formula	space group	case	theory	E_f [eV atom⁻¹]	experimental value
orthorhombic thallium mercury oxide Tl2HgO2	C2221	-	r2SCAN+rVV10	-0.62	-
trigonal lithium nickel hydride LiNi2H3	P3112	-	r2SCAN	-0.17	-
triclinic lithium nickel manganese oxide LiNiMnO4	P-1	-	r2SCAN+U	-1.65	-
rhombohedral lithium cadmium rhenium nitride Li2CdRe2N6	R3	-	PBE	0.01	-
hexagonal Zr2FeCo3 intermetallic	P63/mmc	-	PBE	-0.31	-
CsLuSiS4	C2/m	-	HSEsol	-1.54	-
tetragonal lanthanum lutetium iridium phosphide LaLuIr4P4	P4mm	-	r2SCAN	-1.07	-
tetragonal CdSO4	I41/amd	-	r2SCAN	-1.49	CdSO4 (Pmn21): formation enthalpy -926.17 kJ/mol (298 K)
orthorhombic Li5O11	Imm2	-	r2SCAN	-0.87	-
sulvanite-type NbCu3Se4	-	-	HSE06	-0.67	-
tetragonal cobalt chloride CoCl2	P42/mnm	-	PBE	-0.56	CoCl2 (R-3m): formation enthalpy -313 kJ/mol (298 K, assessed thermochemical data)
TiW4C5	R3m	-	r2SCAN	-0.32	-
cubic MgMnNi2 intermetallic	Fm-3m	-	r2SCAN	-0.20	-
AlSb	Pa-3	-	PBE	-0.06	AlSb (F-43m): formation enthalpy -0.261 eV per atom
tetragonal cesium sodium silver fluoride CsNaAg2F5	P4/mmm	-	r2SCAN	-2.03	-
rhombohedral lithium phosphide Li3P	R-3m	-	LAK	-0.66	-
rhombohedral Cs2Mn2O9As2	R-3m	-	r2SCAN+U	-1.76	-
rhombohedral rhodium zirconium selenide RhZr2Se6	R-3	-	r2SCAN	-1.12	-
LiCa2AlSn2	P21/m	no spin	PBE	-0.53	-
orthorhombic sodium palladium selenide Na2Pd3Se4	Immm	-	r2SCAN	-0.69	-
rhombohedral La3IO8	R-3m	-	PBE	-2.32	-
TbNbO4	Imm2	-	r2SCAN	-3.25	-
hexagonal YCdGa intermetallic	P63mc	-	LDA	-0.60	-
monoclinic PbB6O10	C2/c	-	HSE06	-2.32	PbB6O10 (phase not stated): formation enthalpy -1003 kcal/mol (polycrystal, 298 K, solution calorimetry)
BaCrSi4O10	P4/ncc	-	r2SCAN+U	-3.05	-
tetragonal EuSb2O4I	P4/mmm	-	r2SCAN	-1.84	-
cubic potassium barium molybdenum oxide KBaMo2O6	F-43m	-	r2SCAN+U	-2.39	-
orthorhombic manganese chromium oxide MnCrO4	Cmmm	-	r2SCAN+U	-1.94	-
trigonal MnFr2TeO6	P-3m1	-	r2SCAN+U	-1.63	-
LiBO2	P3121	-	r2SCAN	-2.43	LiBO2 (P21/c): formation enthalpy -1032.2 kJ/mol (298.15 K)
cubic SiO2	Pn-3m	-	r2SCAN0	-2.75	SiO2 (phase not stated): formation enthalpy -217.7 kcal/mol, or -3.147 eV/atom (298 K, crystalline)
monoclinic CaC2-II	-	-	r2SCAN	-0.14	CaC2 (C11, I4/mmm): formation enthalpy -59.8 kJ/mol (298 K)